Sn2PtS4Se2 (space group C2/m), +0.5% biaxial strain in the (100) plane by PET-OMat-S+D3(BJ) (machine-learned potential) => lowest optical phonon at the zone centre (negative if imaginary) 54.20 cm⁻¹
zinc(II) selenide, -1.5% uniaxial strain along [111] by DFT-PBEsol => lowest optical phonon at the zone centre (negative if imaginary) 211.4 cm⁻¹, mean lattice thermal conductivity at 300 K 19.91 W/(m K), lattice thermal conductivity across the c axis at 300 K 19.32 W/(m K), lattice thermal conductivity along the c axis at 300 K 21.11 W/(m K), mean lattice thermal conductivity at 300 K with a single isotope of each element 20.96 W/(m K); vs measured: unstrained ZnSe (F-43m): thermal conductivity = 19 W/(m K) (300 K); unstrained ZnSe (cubic, F-43m): thermal conductivity = 18 W/(m K) (single crystal); unstrained ZnSe (sphalerite, F-43m): thermal conductivity = 19 W/(m K)
CdFr₂H₄ (space group I4/mmm) by SOGGA => lowest optical phonon at the zone centre (negative if imaginary) 23.58 cm⁻¹, mean electronic relative permittivity 5.418, long-wavelength refractive index (mean over directions) 2.328, birefringence (extraordinary less ordinary index) -0.240
Al₃GaP₂Sb₂ (space group R3m), +3.6% shear strain between [11-20] and [1-100] by DFT (r2SCAN) => lowest optical phonon at the zone centre (negative if imaginary) 45.92 cm⁻¹
NbOCl2Br (space group C2/m), at 2 GPa by HSE06+D3(BJ) => lowest optical phonon at the zone centre (negative if imaginary) -128.2 cm⁻¹
Au₆InSn (space group Fm3̄m) by PET-OMat-S (machine-learned potential) => lowest optical phonon at the zone centre (negative if imaginary) 23.89 cm⁻¹
MoNbP₃Ta (space group Cm) by DFT-PBEsol => lowest optical phonon at the zone centre (negative if imaginary) 141.5 cm⁻¹, electron-phonon coupling constant λ 0.247, electrons' mean free path at 300 K 9.455 nm
Ni₂P₂Zr (space group I4/mmm) by hybrid DFT (HSE06) => lowest optical phonon at the zone centre (negative if imaginary) 153.6 cm⁻¹
HfS₅SeSn₂ (space group Cm), -4.5% uniaxial strain along [001], other dimensions held by PET-MAD-S 1.6+D3(BJ) (machine-learned potential) => lowest optical phonon at the zone centre (negative if imaginary) 44.77 cm⁻¹
CuI₂Rb₃ (space group Immm), +0.5% biaxial strain in the (001) plane by DFT (r2SCAN) => lowest optical phonon at the zone centre (negative if imaginary) 35.98 cm⁻¹
calcium indium oxide (space group Fd3̄m), on the lattice of CaY2O4 by DFT-PBEsol => lowest optical phonon at the zone centre (negative if imaginary) 94.49 cm⁻¹, mean electronic relative permittivity 4.235, long-wavelength refractive index (mean over directions) 2.058, birefringence (extraordinary less ordinary index) 0.000
Ir4Cu3 (space group R3) by CHGNet 0.3.0 (machine-learned potential) => lowest optical phonon at the zone centre (negative if imaginary) 30.58 cm⁻¹